We ran DFT (r2SCAN) on cesium copper vanadium selenide (CsCu₂VSe₄) (space group Pma2, No. 28) and found that its ρ is 4.36 g/cm3, its energy relative to competing phases is 20 meV/atom and its cohesive energy of the solid is 3.75 eV/atom. When CuGe₂N₃ (space group Cmc2₁, No. 36) is calculated with DFT (r2SCAN), the average volume per atom is 11.2 Å³ per atom. When lithium copper nickel fluoride (LiCuNiF₆) (space group R3, No. 146) is calculated with r2SCAN+U, the maximum local magnetic moment is 1.65 μ_B, the saturation magnetisation μ_0M_s is 0.00 T and the energy by which FM order is favored over the best competing order is -115.2 meV per magnetic atom. When CaMgAu2 (space group P21/m) is calculated with DFT (r2SCAN), the ρ is 8.75 g/cm3, the energy relative to competing phases is 34 meV/atom, the cohesive energy of the solid is 3.36 eV/atom and the DOS at EF is 0.41 per eV per atom. We ran hybrid DFT (HSE06) on cesium thulium oxide (CsTmO₂) (space group P6₃/mmc, No. 194) (remark: 4f levels left out) and found that its calculated band gap Eg is 4.09 eV. We ran DFT (r2SCAN) on Ca₂SrSiH₂ (space group Pnma, No. 62) and found that its formation enthalpy is -0.58 eV/atom. When cesium thallium fluoride (CsTlF₂) (space group P2₁/m, No. 11) is calculated with r2SCAN+rVV10, the compression modulus is 25 GPa. We ran DFT (r2SCAN) on iron ruthenium phosphide (FeRuP) (space group Pnma, No. 62) and found that its total magnetic moment per atom is 0.00 Bohr magnetons per atom. We ran DFT (r2SCAN) on the Ca-Pd-Pb compound CaPdPb (space group P6̄2m, No. 189) and found that its shear modulus is 24 GPa and its Young modulus is 65 GPa. We ran r2SCAN+rVV10 on Mg3(O2)4 (space group R-3m) and found that its maximum local magnetic moment is 0.22 μ_B, its saturation magnetisation μ_0M_s is 0.00 T and its energy by which FM order is favored over the best competing order is -4 meV per magnetic atom. When TaNbSe4 (space group P-6m2) is calculated with r2SCAN+rVV10, the total magnetic moment per atom is 0.28 Bohr magnetons per atom. We ran DFT (PBE) on La₂C₃N₆ (space group C2/m, No. 12) and found that its ρ is 3.01 g/cm3, its energy relative to competing phases is 20 meV/atom and its cohesive energy of the solid is 6.54 eV/atom. When Ni3Mn2TeO8 (space group R-3m) is calculated with r2SCAN+U, the average volume per atom is 11.4 Å³ per atom. We ran r2SCAN+rVV10 on Rb2CaCdBr6 (space group Fm-3m) and found that its total magnetic moment per atom is 0.00 Bohr magnetons per atom. We ran DFT (r2SCAN) on TbCuZn (space group Imm2) and found that its ρ is 8.57 g/cm3, its energy relative to competing phases is 10 meV/atom and its DOS at EF is 0.63 per eV per atom. When Na₂C₂O₅ (space group Imm2, No. 44) is calculated with hybrid DFT (HSE06), the calculated smallest direct gap is 6.96 eV, the ρ is 2.17 g/cm3 and the energy relative to competing phases is 7 meV/atom. We ran DFT (r2SCAN) on lithium tantalum tungsten oxide (LiTaWO₆) (space group Immm, No. 71) and found that its formation enthalpy is -2.58 eV/atom. We ran DFT (r2SCAN) on KTlAlF5 (space group Amm2) and found that its ρ is 4.46 g/cm3 and its cohesive energy of the solid is 4.54 eV/atom. When lithium beryllium hydride (Li₂BeH₄) (space group R3̄, No. 148) is calculated with DFT (r2SCAN), the ρ is 0.47 g/cm3 and the cohesive energy of the solid is 2.63 eV/atom. When Ca₃PN (space group Pnma, No. 62) is calculated with DFT (PBE), the total magnetic moment per atom is 0.00 Bohr magnetons per atom. When barium zinc sulfide (Ba₄ZnS₅) (space group C2/m, No. 12) is calculated with hybrid DFT (HSE06), the calculated smallest direct gap is 3.07 eV. We ran r2SCAN+D4 on Sb₂Te₃ (space group C2/m, No. 12) and found that its average volume per atom is 33.8 Å³ per atom. Measurements on Sb2Te3 (R-3m) find a volume of 31.97 Å³/atom (302 K, diffraction). When Fe2Zn (space group Fd-3m) is calculated with DFT (r2SCAN), the formation enthalpy is 0.23 eV/atom. We ran HSEsol on Zn₃Cs₂TeS₃ (space group C2, No. 5) and found that its average volume per atom is 27.5 Å³ per atom.